Calculated properties

Rb2CdGeO4 [I-4] was studied in MACE-MPA-0 (machine-learned potential), where its ΔEf equals -1.7 eV atom⁻¹.
Within HSE06 hybrid DFT, Ga6AlN2As5 [Cm] is found to have a calculated Eg^dir of 0.864 eV.
Within r2SCAN meta-GGA, rhombohedral Rh [R-3m] is found to have a calculated bandgap energy of 0.0 eV. As measured, Rh (Fm-3m) has a band gap of 0 eV (a metal, no gap).
rhombohedral ZnIn4P4Se [R3m] (+1.6% biaxial strain in the (0001) plane) was studied in DFT (PBEsol), where its mh* (harmonic average over directions) equals 0.124 m_0, its strain energy per atom equals 5.142 meV/atom and its avg. in-plane stress (+ = tension) equals 2.067 GPa.